Compound	Space group	Case	Method	Remark	Result	measured
Al3In2IrSc3	No. 189	-	r2SCAN	-	phonon-limited basal-plane resistivity at 300 K 24.34 micro-ohm cm; phonon-limited resistivity along the c axis at 300 K 21.64 micro-ohm cm; e-ph coupling constant 0.199; electronic mean free path ℓ at 300 K 11.01 nm	-
ordered Ga0.8Al0.2P0.8Sb0.2	No. 44	-	PBEsol	-	polycrystalline longitudinal elastic wave velocity vl 5.699 km s⁻¹; transverse acoustic velocity vT in polycrystalline form 3.294 km s⁻¹; Debye characteristic temperature from elastic data 390.6 K	-
Ge9C	No. 160	+1.6% [0001] uniaxial strain	r2SCAN	-	unit-cell edge length a 3.874 Å; unit-cell parameter c 48.32 Å; density 5.280 g/cm3; average nearest-neighbor distance 2.320 Å; shortest bond length from Ge to its first coordination sphere 1.999 Å; longest Ge–X distance (X = first-shell neighbor) 2.487 Å	-
Ti2ZrSSe5	No. 8	-	rVV10	-	mean atomic volume 23 Å³/atom	-
ordered Ga0.2Al0.8P	No. 82	+1% equibiaxial strain in (110)	r2SCAN+D3(BJ)	-	average electronic part of the relative permittivity 7.730; directionally averaged long-wavelength refractive index 2.780	-
TaS2	No. 166	-2.4% [1-100] uniaxial strain	LDA	-	D(E) averaged from about 0.2 eV below to about 0.2 eV above EF 0.455 states/eV per atom; mean carrier speed at the Fermi energy 5.666 10⁵ m/s; elastic strain energy 6.152 meV atom⁻¹; tension-positive uniaxial stress -4.384 GPa	-
CaAg2GeCl6	No. 146	-	PBEsol	doubtful	hole effective mass (harmonic mean over directions) 1.625 m_0	-
VYO4	No. 141	-	SOGGA11-X	-	calculated E_gap 6.7 eV	band gap = 3.7 eV (phosphor host, Eu activated)
AlInCaCl5F	No. 1	-	r2SCAN	-	hole effective mass (harmonic mean over directions) 1.076 m_0; maximum phonon frequency at Γ (simulation cell) 577.5 1/cm; energy of mixing ΔE_mix (reference states: CaInAlF6 and CaInAlCl6, both in space group P312) -13.79 meV atom⁻¹	-
GaNaO2	No. 122	-	PET-OMat-S (machine-learned potential)	-	mean atomic volume 14 Å³/atom	GaNaO2 (Pna21): volume = 13.12 Å³/atom (diffraction)
CsLiHgTe2	I-4m2	-	PBEsol	-	CBM effective mass 0.11 m_0	-
AlRh2Ta	No. 139	-	LDA	-	D(E) averaged from about 0.2 eV below to about 0.2 eV above EF 0.473 states/eV per atom; mean carrier speed at the Fermi energy 3.615 10⁵ m/s	-